DFT results

1. Cd2SSe [Pmn21], +1.2% shear strain between [100] and [010]: DFT (PBEsol) theoretical smallest direct gap 0.610 eV
2. demicheleite-(Br) (BiSBr) [Pnma], +2.4% uniaxial strain along [010]: r2SCAN+D3(BJ) V/N 28 A^3/atom [measured: unstrained BiSBr (Pnma): volume = 26.00 Å³/atom (diffraction)]
3. Bi2InSbTe6, atomically thin sheet, +0.5% in-plane biaxial strain: HSE03 theoretical E_g 0.7 eV
4. ScYN2 [P4/mmm]: PET-MAD-S 1.6 (machine-learned potential) (remark: without LO-TO splitting) highest phonon wavenumber at q = 0 (without LO–TO splitting) 514 1/cm
5. GeSb2Se2Te2 [R3m]: rVV10 lowest zone-center optical phonon frequency (negative if imaginary) 31.53 1/cm
6. Cd4SnGeSi2N8 [P1]: PET-OMAD-S (machine-learned potential) (remark: without LO-TO splitting) highest phonon wavenumber at q = 0 (without LO–TO splitting) 848 1/cm
7. 4H-ZnS [P63mc], +2.4% biaxial strain in the (0001) plane: DFT-LDA V/N 20 A^3/atom [measured: unstrained ZnS (4-layer polytype, P63mc): volume = 19.81 Å³/atom (diffraction)]
8. HfZrNb2N4 [Pmmm], (100) plane strained biaxially by +0.75%: DFT (PBE) DOS within ~0.2 eV of E_F 0.458 states/eV per atom, E(ε) − E(0) 1.481 meV atom⁻¹, half-trace of the in-plane stress tensor (compression negative) 3.065 GPa